Crystal & Case & Theory & Volume [Å³/atom] & lab value \\
\hline
orthorhombic SiS2 & uniaxially strained by +2.4% along [100] & DFT-LDA & 22.6 & unstrained SiS2 (Ibam): volume = 24.96 Å³/atom (diffraction) \\